Simulation summary

Crystal & Symmetry & System & observed & Method & Remark & Result \\
\hline
CdMgSe2 & Cmc21 & - & - & DFT (PBEsol) & - & lattice constant a 3.938 angstrom; unit-cell parameter b 15.98 angstrom; c 6.435 angstrom; mass density 4.832 g/cm³; mean nearest-neighbor separation 2.575 angstrom \\
Mn$_2$BaF$_6$ & P-31m, No. 162 & - & - & hybrid DFT (HSE06) & - & maximum spin magnetic moment on a single atom 4.641 μ_B \\
HfSnS2Te2 & Imma & -2.4% biaxial strain in the (001) plane & - & DFT (PBEsol) & - & volume 26 Å³ per atom \\
Pb$_2$In$_8$AsP$_3$ & Pm, No. 6 & - & - & hybrid DFT (HSE06) & - & theoretical E$_g$ 0.0 eV \\
Ni2Ag2Cu3Al3 & Cm & at 12 GPa & - & EAM (force field) & doubtful: this method may have relaxed the cell to another structure than the given one & volume 13 Å³ per atom \\
C$_{12}$H$_{12}$O$_4$ & C2/m, No. 12 & at 4.5 GPa & - & DD-r2SCANH & - & theoretical E$_g$ (direct) 7.327 eV \\
Ir$_4$Nb$_3$HfCa$_2$ & C222, No. 21 & - & - & OFR2 & doubtful: it includes the strain energy of another functional's geometry & ΔE$_f$ -0.6 eV/atom \\
S & P3221 & - & - & r2SCAN+D3(BJ) & - & m$_h$* (harmonic average over directions) 1.453 m0 \\
C$_8$H$_7$NS$_2$ & P2$_1$, No. 4 & - & - & rVV10 & doubtful & conduction-band effective mass 3.23 m0 \\
CoReO4 & Cmmm & - & - & DFT (LDA) & - & density of electronic states g(E) within roughly 0.2 eV on either side of the Fermi level 0.399 states/eV per atom \\
In$_2$BaO$_4$ & I4/mmm, No. 139 & - & In2BaO4 (monoclinic, P21/c): band gap 2.8 eV (powder, diffuse reflectance) & DSH & - & theoretical E$_g$ (direct) 3.300 eV \\
LiHTe & Pmc21 & +0.75% biaxial strain in the (100) plane & - & MACE-MPA-0 (machine-learned potential) & - & volume 23 Å³ per atom \\
β-PbCsBr$_3$ & - & - & - & optB86b-vdW & - & conduction-band effective mass 0.24 m0 \\
Co5NiS8 & F-43m & - & - & DFT (PBEsol) & - & density of electronic states g(E) within roughly 0.4 eV on either side of the Fermi level 0.582 states/eV per atom \\
ordered SnS$_{1.5}$Se$_{0.5}$ & - & 2D sheet & - & DFT (r2SCAN) & - & conduction-band effective mass 0.36 m0 \\
MnPd & P4/mmm & +3% biaxial strain in the (001) plane & unstrained MnPd (CuAuI type, P4/mmm): ordered moment 4.4 μB (for Mn, 298 K, neutron diffraction) & PBEsol+SOC & not the ground state & maximum spin magnetic moment on a single atom 3.881 μ_B; highest atom-resolved orbital moment m$_L$ in absolute value 0.029 μ_B \\
MnNi$_2$Sb & Pm-3m, No. 221 & - & MnNi2Sb (Fm-3m): volume 13.50 Å³/atom (diffraction) & MACE-MPA-0 (machine-learned potential) & - & volume 15 Å³ per atom \\
Fe$_3$CrNb$_4$ & P4/mmm, No. 123 & - & - & r2SCAN-L & - & net magnetization 0.3 μB per atom \\
Cs2LiMnCl6 & Fm-3m & - & - & SevenNet-l3i5 (machine-learned potential) & - & ΔE$_f$ -1.6 eV/atom \\
InNi$_2$U$_2$ & P4/mbm, No. 127 & - & - & DFT (LDA) & - & theoretical E$_g$ 0.0 eV \\
Sn$_2$Pb$_2$Rb$_3$Cs & Pm, No. 6 & - & - & DFT (PBEsol) & - & mass density 5.089 g/cm³; mean nearest-neighbor separation 3.379 angstrom; lattice constant a 7.235 angstrom; unit-cell parameter b 6.765 angstrom; c 7.243 angstrom; angle between the a and c axes of the conventional cell 106.6 deg \\
Nb$_5$Zr$_4$ & P-3m1, No. 164 & on the lattice of Ta4Nb5 & - & DFT (r2SCAN) & - & density of electronic states g(E) within roughly 0.2 eV on either side of the Fermi level 1.622 states/eV per atom \\
ZnPt$_3$Mg$_4$ & P4/mmm, No. 123 & - & - & DFT (PBEsol) & - & density of electronic states g(E) within roughly 0.2 eV on either side of the Fermi level 0.278 states/eV per atom \\
NaPbCoH6 & Cm & - & - & MACE-MPA-0 (machine-learned potential) & doubtful: it relaxed to a cell whose proportions differ from the given one's by over 8% & ΔE$_f$ 0.0 eV/atom \\